Crystal; Symmetry; Theory; Average volume per atom [Å³ per atom]; lab value
cubic tungsten oxide (WO2); No. 205; r²SCAN; 10; WO2 (P21/c): volume = 11.09 Å³/atom (diffraction)